DFT-r2SCAN run on Ag(AsF6)F [Imma] finished: volume = 15 Å³/atom [measured: Ag(AsF6)F (Pnma): volume 14.36 Å³/atom (diffraction)]
r²SCAN+rVV10 run on RaBiO2Br [Cmcm] finished: volume = 24 Å³/atom